Computed values

r2SCAN meta-GGA run on Cd3SiO5 in P-43m finished: conduction-band effective mass = 0.24 m_e
linear response in r2SCAN run on Ag3Pt in Pm-3m, No. 221 finished: e-ph coupling parameter λ from the r²SCAN meta-GGA = 0.12
r2SCAN meta-GGA run on PdCl2 in C2/c, No. 15, temperature: 600, doping: 21 finished: electron conductivity effective mass at n = 10²¹ cm⁻³ and 600 K = 1.28 m_e, Nv*K* (n-type, n = 10²¹ cm⁻³, T = 600 K) = 2.7, best-axis power factor S²σ at optimal electron doping at 600 K for a relaxation time of 10 fs = 72.1 μW/(cm K²), conductivity mass for p-type doping of 10²¹ cm⁻³ at 600 K = 3.60 m_e, hole complexity factor at 600 K and p = 10²¹ cm⁻³ = 1.3, best-axis power factor S²σ at optimal hole doping at 600 K for a relaxation time of 10 fs = 45.8 μW/(cm K²)
r2SCAN meta-GGA run on ordered Ba0.5Ca0.5CO3 in R-3, No. 148 finished: calculated lowest direct bandgap = 5.48 eV
r2SCAN meta-GGA run on La3B2N4 in Immm, No. 71 finished: net spin moment = 0.0 μB/atom
r2SCAN meta-GGA run on Nb2PH2 in P-3m1, No. 164 finished: mean atomic volume = 11 Å³/atom
DFT (PBEsol) run on post-perovskite CoNaF3 finished: largest site-resolved magnetic moment = 2.50 μB, μ0M = 0.00 T, energy of the lowest non-ferromagnetic order relative to the ferromagnetic state = -30 meV per magnetic atom [measured: CoNaF3 (Pnma): ordered moment = 2.89 μB (for Co, at 4 K, by neutron diffraction, on a powder)]
a learned potential, on a structure that the potential relaxed and DFT didn't run on LaPt2B2C in I4/mmm finished: mean atomic volume of the structure optimised with a machine-learned potential and not with DFT = 13.25 Å³/atom, formation energy from a machine-learning potential on its own relaxed structure without DFT relaxation = -0.674 eV/atom, ML-potential decomposition energy (negative if stable, structure relaxed by the potential and not by DFT) = -8 meV atom⁻¹